Simulation summary

NbTaC₂ (space group P3̄m1, #164), (101̄0)-oriented surface, 10.8 Å film; GGA-PBEsol; calculated band gap 0.00 eV
lithium nitride hydride (space group I4₁/a, #88), (110)-oriented surface, 8.5 Å film; HSE06@PBE; calculated band gap 2.88 eV
Al₃GaSb₄ (space group R3m, #160); GGA-PBEsol; calculated band gap 0.56 eV
Ca₆SiGeO₂ (space group Imm2, #44); GGA-PBEsol; calculated band gap 0.00 eV [observed: Ca6SiGeO2 (alloy, Pnma): band gap 0.84 eV (diffuse reflectance)]